Simulation summary

GeAs₄Te₄ (P3̄m1, #164) by r2SCAN+rVV10 → theoretical density 6.17 g/cm^3, energy above the convex hull of competing phases 69 meV per atom, cohesive energy E_c 2.88 eV atom⁻¹, DOS at E_F 0.09 per eV per atom
Tl₅Na₂ (P4/mbm, #127) by r2SCAN → atomic volume 29 A^3/atom
SrRbAs (P4/nmm, #129) by r2SCAN+rVV10 → theoretical density 3.54 g/cm^3, energy above the convex hull of competing phases 26 meV per atom, cohesive energy E_c 2.92 eV atom⁻¹
Ta₂Te (P4/mmm, #123) by r2SCAN+rVV10 → heat of formation -0.2 eV atom⁻¹
MnLiNaS₂ (P3m1, #156) by r2SCAN+rVV10 → theoretical density 2.66 g/cm^3, energy above the convex hull of competing phases -18 meV per atom, cohesive energy E_c 3.80 eV atom⁻¹
Fe₂O₅As (I4₁md, #109) by r2SCAN+U → heat of formation -1.6 eV atom⁻¹
NbRhO₄ (I4₁md, #109) by HSE06 → computed E_g 2.5 eV
LiI (P63mc) by HSE06 → computed direct band gap 5.40 eV, theoretical density 3.37 g/cm^3, energy above the convex hull of competing phases -936 meV per atom [measured: LiI (P63mc): optical gap = 6.12 eV (film, exciton spectrum); LiI (cubic, Fm-3m): density = 4.08 g/cm³]